{"compound": "WFeN2", "space_group": "P63/mmc", "method": "DFT-r2SCAN", "current spin polarization along the optimal direction [%]": 0.0, "maximum altermagnetic spin splitting [eV]": 0.33, "average altermagnetic spin splitting [eV]": 0.031, "energy of the lowest non-altermagnetic order relative to the lowest altermagnetic order [meV per magnetic atom]": 14.8}
{"compound": "Ba3Sn2O7", "space_group": "I4/mmm", "method": "DFT-HSE06", "calculated smallest valence-to-conduction band separation at the same k-point [eV]": 3.87}
{"compound": "KScP2S7", "space_group": "C2", "method": "HSEsol", "calculated smallest valence-to-conduction band separation at the same k-point [eV]": 3.14, "mass density [g/cm³]": 2.27, "energy relative to the most stable decomposition products [meV/atom]": -18}
{"compound": "ZrVC", "space_group": "P4/nmm", "method": "DFT-PBE", "formation energy from the elements [eV/atom]": -0.53}
{"compound": "perovskite potassium nickel trifluoride", "space_group": "Pm-3m", "system": "transition: Néel", "method": "PBE+U linear response", "Weiss temperature from linear-response exchange parameters [K]": -281, "linear-response magnon bandwidth W [meV]": 72, "magnon velocity from linear response [km s⁻¹]": 25.4, "measured": "Curie-Weiss temperature = -851 K (fit above 650 K)"}
{"compound": "CuTlOF", "space_group": "Ima2", "method": "DFT-r2SCAN", "largest atomic magnetic moment [μ_B]": 0.56, "μ0M [T]": 0.00, "abs(P(EF)) [%]": 0.0, "energy gain of the FM state over the most stable alternative spin configuration [meV per magnetic atom]": -57}
{"compound": "PdBe2", "space_group": "Fddd", "method": "DFT-r2SCAN", "magnetic moment [μ_B/atom]": 0.00}
{"compound": "KPrTe4", "space_group": "P4/nbm", "method": "DFT-HSE06", "remark": "4f levels left out", "calculated smallest valence-to-conduction band separation at the same k-point [eV]": 1.59}
{"compound": "Fe2Mn2CrB5", "space_group": "Cmcm", "method": "DFT-PBE", "volume [A^3/atom]": 8.2}
{"compound": "Cs4TaS4I", "space_group": "Pmc21", "method": "DFT-r2SCAN", "mass density [g/cm³]": 3.48, "energy relative to the most stable decomposition products [meV/atom]": 41, "cohesion energy [eV/atom]": 3.93}
{"compound": "AuLi3S2", "space_group": "Ibam", "method": "HSEsol", "calculated smallest valence-to-conduction band separation at the same k-point [eV]": 2.58, "calculated band gap with SOC [eV]": 2.39, "mass density [g/cm³]": 4.69, "energy relative to the most stable decomposition products [meV/atom]": -8}
{"compound": "BaYMn2O5", "space_group": "P4/mmm", "method": "DFT-PBE", "magnetic moment [μ_B/atom]": 0.00, "measured": "BaYMn2O5 (P4/nmm): saturation moment per atom = 0.1056 μB (powder, magnetization)"}
{"compound": "stannite-type InMn2CuSe4", "space_group": "I-42m", "method": "DFT-r2SCAN", "largest atomic magnetic moment [μ_B]": 4.23, "μ0M [T]": 0.00, "energy gain of the FM state over the most stable alternative spin configuration [meV per magnetic atom]": -83}
{"compound": "Tc2TlNaO8", "space_group": "I-4", "method": "DFT-r2SCAN", "formation energy from the elements [eV/atom]": -1.60}
{"compound": "gamma-vanadium dihydride", "space_group": "Fm-3m", "method": "DFT-PBE", "K0 [GPa]": 176}
{"compound": "CuLiS", "space_group": "P-42m", "method": "DFT-r2SCAN", "formation energy from the elements [eV/atom]": -0.83}